Crystal	Symmetry	System	Theory	Remark	Result	expt.
monoclinic N4PSc4Ti	Cm	biaxial ε∥ = -3%, (100) plane	PBEsol	doubtful	strain energy 27.69 meV/atom	-
A15-type GeV3	-	-	r2SCAN	-	cell volume per atom 13.3 A^3/atom	volume 13.48 Å³/atom (diffraction)
scheelite-type NaO4Re	-	+3.6% equibiaxial strain in (001), other strain components zero	HSE06@PBE	-	computed minimum direct band gap 5.345 eV	-
beta-GaSe	P63/mmc	at 0.5 GPa	PBE+D3(BJ)	-	cell volume per atom 24.1 A^3/atom	GaSe (P63/mmc) at ambient pressure: volume 24.13 Å³/atom (diffraction)